tetragonal Pt$_{3}$CaSi (space group I4mm) by GGA-PBEsol => volume 17.5 Å³/atom
trigonal AlGa$_{2}$N$_{2}$P (space group P3m1), +2% biaxial strain in the (11-20) plane by HSE => density of states within about 0.2 eV of the Fermi level 0.043 states/eV per atom
rock-salt aluminum nitride, -1.6% uniaxial strain along [111] by GGA-PBEsol => volume 8.2 Å³/atom [lab value: unstrained AlN (P63mc): volume 10.43 Å³/atom (diffraction)]
Si2GeAl (space group Cm) by GGA-PBEsol => formation energy 0.18 eV/atom
L12 yttrium trialuminide (space group Pm$\bar{3}$m) by HSE (remark: doubtful: it includes the strain energy of another functional's geometry) => energy relative to the P63/mmc structure 18.10 meV/atom
tetragonal Pd$_{4}$S (tetrapalladium sulfide) (space group P$\bar{4}$2$_{1}$c), +3.6% uniaxial strain along [100], other dimensions held by PET-OMat-S (machine-learned potential) (remark: without LO-TO splitting) => highest zone-center phonon 292 cm-1
ZnCdAs2O7 (space group Cc) by HSE => highest zone-centre vibration of the computed cell 974.1 cm⁻¹
Cd3ZnSe4 (space group R3m), at 4 GPa by PET-OMat-S+D3(BJ) (machine-learned potential) => lowest optical phonon at the zone centre (negative if imaginary) 16.88 cm⁻¹
tetragonal BiMgK (space group P4/nmm), at 2 GPa by GGA-PBEsol (remark: without LO-TO splitting) => highest zone-center phonon 263 cm-1
Mg2ZnY2Mn (space group I4mm) by GGA-PBEsol => density of states within about 0.4 eV of the Fermi level 0.891 states/eV per atom, spin polarisation near the Fermi level -19.96 %, highest zone-centre vibration of the computed cell 291.3 cm⁻¹, largest spin moment on one atom 3.718 μB
trigonal In$_{5}$AlAs$_{6}$ (space group P$\bar{3}$1m) by GGA-PBEsol => formation energy -0.03 eV/atom
tetragonal Ir$_{2}$MoMg (space group P4/mmm) by HSE12s => density of states within about 0.2 eV of the Fermi level 0.403 states/eV per atom, mean Fermi velocity 8.127 10⁵ m/s
rhombohedral ZnPb$_{4}$Se$_{2}$Te$_{3}$ (space group R3m) by GGA-PBEsol (remark: doubtful: the gap is so narrow that the bands may be inverted) => electron effective mass 0.17 m_e
Cs2PbCl4Br2 (space group I4/mmm), on the lattice of Cs2GeCl4Br2 by HSE (remark: without LO-TO splitting) => highest zone-center phonon 256 cm-1
cubic Hf3N4 (space group I-43d), -1.5% uniaxial strain along [110] by HSE => computed band gap 1.91 eV [lab value: unstrained Hf3N4 (cubic (c-Hf3N4), I-43d): band gap 1.8 eV]
rhombohedral SnCdLi$_{2}$Br$_{6}$ (space group R3) by HSE => lattice constant a 7.068 Å, lattice constant c 19.36 Å, density 4.309 g/cm³, mean distance to the nearest neighbour 2.739 Å, shortest distance from Cd to its first shell of neighbours 2.765 Å, longest distance from Cd to its first shell of neighbours 2.840 Å
orthorhombic Al$_{2}$Ga$_{3}$P$_{3}$Sb$_{2}$ (space group Imm2) by GGA-PBEsol => computed band gap 0.32 eV
K3BAs2 (space group C2/c) by HSE => computed band gap 2.05 eV
cubic InNaCs$_{2}$H$_{6}$ (space group Fm$\bar{3}$m), at 1.5 GPa by r2SCAN+D3(BJ)-ATM => static dielectric constant 8.7
tetragonal KN3 (space group I4/mcm), -2% uniaxial strain along [100] by r²SCAN (remark: without LO-TO splitting) => highest zone-center phonon 2112 cm-1 [lab value: unstrained KN3 (I4/mcm): highest zone-centre phonon 2030 cm⁻¹ (powder, IR spectroscopy)]
rhombohedral Au$_{6}$TeSe$_{6}$ (space group R$\bar{3}$m) by HSE => computed band gap 0.00 eV
cubic TiAu$_{3}$NaTe$_{4}$ (space group P$\bar{4}$3m) by r²SCAN => density 7.137 g/cm³, mean distance to the nearest neighbour 2.720 Å, lattice constant a 6.485 Å, mean distance from the Ti site to its 4 nearest neighbours 2.647 Å
tetragonal Cu$_{4}$S$_{3}$O (space group I$\bar{4}$2m) by PET-MAD-S 1.6 (machine-learned potential) (remark: without LO-TO splitting) => highest zone-center phonon 406 cm-1
rhombohedral Ga$_{2}$TeSe (space group R3m), -1.5% biaxial strain in the (0001) plane by SevenNet-l3i5+D3(BJ) (machine-learned potential) => volume 27.3 Å³/atom
Al4NPAs2 (space group P-42m), +2% biaxial strain in the (001) plane by HSE => computed smallest direct gap 0.819 eV, energy relative to the unstrained cell 6.868 meV/atom, mean in-plane stress, positive in tension 2.929 GPa
CuYSn (space group P63mc) by r²SCAN => volume 21.5 Å³/atom
trigonal Al$_{8}$Zr$_{3}$Y (space group P3m1) by N12 => density of states within about 0.4 eV of the Fermi level 0.431 states/eV per atom
hexagonal VHfN$_{2}$ (space group P$\bar{6}$) by r²SCAN => resistivity at 300 K 81.3 μΩ cm
triclinic Mo$_{2}$O$_{2}$Br$_{7}$Cl (space group P1) by SevenNet-0+D3(BJ) (machine-learned potential) => shear modulus (Hill average) 10.19 GPa, Young's modulus (Hill average) 27.58 GPa, highest zone-centre vibration of the computed cell 763.9 cm⁻¹, Poisson's ratio (Hill average) 0.354
monoclinic Mo$_{2}$VS$_{4}$ (space group C2/m) by r²SCAN (remark: not the ground state) => computed band gap 0.00 eV
hexagonal VMoS$_{2}$Se$_{2}$ (space group P$\bar{6}$m2) by PET-OMat-S (machine-learned potential) (remark: doubtful: it includes the strain energy of another functional's geometry) => formation energy -0.77 eV/atom
cubic TaCrSrBaO$_{6}$ (space group F$\bar{4}$3m), at 4 GPa by HSE (remark: not the ground state; without LO-TO splitting) => highest zone-center phonon 872 cm-1